Formula	Symmetry	observed	Functional	Remark	Result
Mo₂Te₃Se	P6̄m2, no. 187	-	HSE06	-	computed least direct gap 0.52 eV; computed band gap with spin-orbit coupling 0.38 eV; computed least direct gap with spin-orbit coupling 0.38 eV
NaCrTi₂O₆	C2/c, no. 15	-	HSE06	-	computed least direct gap 4.24 eV
Ba₂Si	Pnma, no. 62	-	HSE06	-	computed least direct gap 0.30 eV; computed band gap with spin-orbit coupling 0.31 eV; computed least direct gap with spin-orbit coupling 0.31 eV
SrCr₂SnO₆	R3, no. 146	-	HSE06	-	computed least direct gap 3.90 eV; computed band gap with spin-orbit coupling 3.57 eV
MnFe₃Sn₂(PO₄)₆	R3, no. 146	-	HSE06	-	computed least direct gap 1.32 eV; computed band gap with spin-orbit coupling 1.24 eV
CdMnSnCl₆	P3̄1c, no. 163	-	HSE06	-	computed least direct gap 3.82 eV; computed band gap with spin-orbit coupling 3.66 eV
PbFeO₄	P2/c, no. 13	-	HSE06	-	computed least direct gap 1.33 eV; computed band gap with spin-orbit coupling 1.34 eV
CaPaBr₆	C2/m, no. 12	-	HSE06	-	computed least direct gap 3.23 eV
Cs₂PbBrCl₃	I4mm, no. 107	-	HSE06	-	computed least direct gap 3.26 eV; computed band gap with spin-orbit coupling 2.34 eV; computed least direct gap with spin-orbit coupling 2.34 eV
BaSn₃S₆	P2₁/m, no. 11	-	HSE06	-	computed least direct gap 1.44 eV; computed band gap with spin-orbit coupling 1.14 eV; computed least direct gap with spin-orbit coupling 1.44 eV
Na₂CmF₆	P3̄, no. 147	-	HSE06	-	computed least direct gap 2.17 eV; computed band gap with spin-orbit coupling 2.03 eV
CsNa₂CuO₂	Pnnm, no. 58	-	HSE06	-	computed least direct gap 3.42 eV; computed band gap with spin-orbit coupling 3.30 eV
CaNpCl₆	C2/m, no. 12	-	HSE06	-	computed least direct gap 3.56 eV
Tb2Hf2O5S2	I4/mmm	-	r2SCAN	4f levels left out	computed least direct gap 2.96 eV; computed band gap with spin-orbit coupling 2.88 eV; computed least direct gap with spin-orbit coupling 2.88 eV
Ca₃BiP	P2₁/m, no. 11	-	r2SCAN+rVV10	-	computed least direct gap 0.65 eV; computed band gap with spin-orbit coupling 0.54 eV
Hg₂TcF₆	P1̄, no. 2	-	r2SCAN	-	computed least direct gap 1.88 eV; computed band gap with spin-orbit coupling 1.62 eV
Tl₂ScSbTe₄	P2/m, no. 10	-	HSE06	-	computed least direct gap 1.21 eV; computed band gap with spin-orbit coupling 0.00 eV
MnGaIrO₆	C2/c, no. 15	-	HSE06	-	computed least direct gap 1.13 eV
Ba₇Cr(BO₃)₆	P1̄, no. 2	-	HSE06	-	computed least direct gap 1.87 eV
Rb₂CoAuO₄	Amm2, no. 38	-	HSE06	-	computed least direct gap 3.96 eV; computed band gap with spin-orbit coupling 3.84 eV
FrAuS	Cmcm, no. 63	-	r2SCAN+rVV10	-	computed least direct gap 2.21 eV; computed band gap with spin-orbit coupling 1.90 eV; computed least direct gap with spin-orbit coupling 2.08 eV
LaAlTe₃	C2/m, no. 12	-	HSE06	-	computed least direct gap 1.48 eV; computed band gap with spin-orbit coupling 1.21 eV; computed least direct gap with spin-orbit coupling 1.21 eV
Sr2BiH	P4/nmm	-	HSE06	-	computed least direct gap 1.68 eV; computed band gap with spin-orbit coupling 0.79 eV; computed least direct gap with spin-orbit coupling 1.14 eV
RbBiMo₂O₈	P2₁/c, no. 14	-	HSE06	-	computed least direct gap 4.06 eV; computed band gap with spin-orbit coupling 3.75 eV; computed least direct gap with spin-orbit coupling 3.75 eV
SnGeO₃	C2/c, no. 15	-	HSE06	-	computed least direct gap 2.78 eV; computed band gap with spin-orbit coupling 2.33 eV; computed least direct gap with spin-orbit coupling 2.77 eV
Li2Ti6O13	C2/m	band gap 3.52 eV (powder)	r2SCAN	-	computed least direct gap 3.43 eV
Tl2Co(SeO4)2·6H2O	P21/c	-	r2SCAN+U	-	computed least direct gap 3.87 eV; computed band gap with spin-orbit coupling 3.74 eV
C24H24N2O2	P-1	-	HSE06	-	computed least direct gap 4.33 eV; computed band gap with spin-orbit coupling 4.28 eV
RaGdAgS₃	C2/m, no. 12	-	HSE06	-	computed least direct gap 2.05 eV
Rb₂IF₅	P1̄, no. 2	-	HSE06	-	computed least direct gap 4.77 eV; computed band gap with spin-orbit coupling 4.69 eV; computed least direct gap with spin-orbit coupling 4.73 eV
C₁₄H₁₂N₂O₃	Cc, no. 9	-	r2SCAN+rVV10	-	computed least direct gap 2.03 eV
HgAl₂Cl₈	C2/c, no. 15	-	HSE06	-	computed least direct gap 3.95 eV; computed band gap with spin-orbit coupling 3.94 eV; computed least direct gap with spin-orbit coupling 3.94 eV